Task: estimate the GGA-PBEsol result for VPt (Cmmm).
Answer: volume per atom 13.9 Å³ per atom
Experimentally, VPt (P4/mmm) has a volume of 14.08 Å³/atom (diffraction).

Task: estimate the GGA-PBEsol result for SrAg2SiS4 (I222).
Answer: volume per atom 21.1 Å³ per atom

Q: What does SevenNet-l3i5 (machine-learned potential) give for NbTa2Mo3 (Cmm2)?
A: The volume per atom is 17.0 Å³ per atom.

Q: What does CAM-B3LYP+SOC give for In3GaAs3Sb (Pm)?
A: The volume per atom is 28.3 Å³ per atom.

Task: estimate the PBEsol+D3(BJ) result for CsMgN3O6 (R3).
Answer: volume per atom 12.9 Å³ per atom

Q: What does mBEEF give for Cs2Sr2PBi (P4mm)?
A: The volume per atom is 45.2 Å³ per atom.

Task: estimate the GGA-PBEsol result for chalcopyrite copper gallium telluride.
Answer: volume per atom 26.8 Å³ per atom

Q: What does LDA give for Ca6Se3O2 (C2/m)?
A: The volume per atom is 21.5 Å³ per atom.

Q: What does r2SCAN+SOC give for ordered Cd0.8Mg0.2S0.2Te0.8 (R3m)?
A: The volume per atom is 32.8 Å³ per atom.

Q: What does GGA-PBEsol give for zinc-blende InP (F-43m) (-2.25% biaxial strain in the (110) plane)?
A: The volume per atom is 24.7 Å³ per atom.
In experiments on unstrained InP (F-43m), the volume is 25.03 Å³/atom (diffraction).

Q: What does WC give for CsK2Cl3 (P-3m1)?
A: The volume per atom is 34.0 Å³ per atom.

Task: estimate the Stillinger-Weber (force field) result for Cd2HgZnS4 (Cm).
Answer: volume per atom 23.6 Å³ per atom

Task: estimate the LDA result for SrNiGeZn2 (Cmcm).
Answer: volume per atom 17.5 Å³ per atom

Q: What does GGA-PBEsol give for KRbH2F4 (I422) (at 2 GPa)?
A: The volume per atom is 13.5 Å³ per atom.

Task: estimate the GGA-PBEsol result for ordered AlP0.4As0.4Sb0.2 (Imm2).
Answer: volume per atom 23.0 Å³ per atom

Q: What does r²SCAN give for omega-titanium (+1.2% uniaxial strain along [1-100])?
A: The volume per atom is 17.1 Å³ per atom.
Experiment gives unstrained Ti (P63/mmc) a volume of 17.66 Å³/atom (diffraction).

Q: What does PET-OMAD-S (machine-learned potential) give for palladium monogermanide (PdGe) (R-3m)?
A: The volume per atom is 17.0 Å³ per atom.
Experimentally, PdGe (Pnma) has a volume of 15.75 Å³/atom (diffraction).

Task: estimate the GGA-PBEsol result for Ta7Pt (I4/mmm) (-1% uniaxial strain along [100]).
Answer: volume per atom 17.1 Å³ per atom

Task: estimate the r²SCAN result for Cu3Au-type Mn3Ge (+2% biaxial strain in the (001) plane).
Answer: volume per atom 13.8 Å³ per atom

Q: What does LDA give for InGaS3 (P63/mmc)?
A: The volume per atom is 20.6 Å³ per atom.

Task: estimate the Stillinger-Weber (force field) result for Hg2CdSeTe2 (Imm2) (at 3 GPa).
Answer: volume per atom 29.9 Å³ per atom

Q: What does r²SCAN give for Er2CuAu (Fm-3m)?
A: The volume per atom is 21.3 Å³ per atom.

Task: estimate the optB86b-vdW result for KAuSe (Cmcm).
Answer: volume per atom 29.1 Å³ per atom
As measured, it has a volume of 29.27 Å³/atom (diffraction).

Q: What does r²SCAN give for RuCoNiAl3 (P4mm) (-1% biaxial strain in the (001) plane)?
A: The volume per atom is 12.0 Å³ per atom.

Task: estimate the r2SCAN+SOC result for PbGe2Si5 (Pmm2).
Answer: volume per atom 22.8 Å³ per atom

Task: estimate the LDA result for YIn2AlN4 (Cmmm).
Answer: volume per atom 11.6 Å³ per atom

Task: estimate the r2SCAN-L result for HfRh2Zn (Pmmm).
Answer: volume per atom 15.4 Å³ per atom

Task: estimate the LDA result for A15 Ti3Ir (Pm-3n).
Answer: volume per atom 14.8 Å³ per atom
Experimentally, Ti3Ir (Pm-3n) has a volume of 15.71 Å³/atom (diffraction).

Q: What does HSE06+D3(BJ) give for hexagonal Sb2Te (P-3m1) (+3% biaxial strain in the (0001) plane)?
A: The volume per atom is 30.4 Å³ per atom.

Q: What does B3LYP give for CaY2F8 (C2/m)?
A: The volume per atom is 16.1 Å³ per atom.

Q: What does rMS-RPBEl give for Ti3ZnC (P63/mmc)?
A: The volume per atom is 14.2 Å³ per atom.

Task: estimate the OFR2 result for rhenium diboride (ReB2) (P63/mmc).
Answer: volume per atom 8.9 Å³ per atom